## tetradymite (Bi2Te2S)
HSE06 results
calculated electronic band gap: 0.80 eV
measured: band gap 0.22 eV (polycrystal, from the Seebeck coefficient against temperature)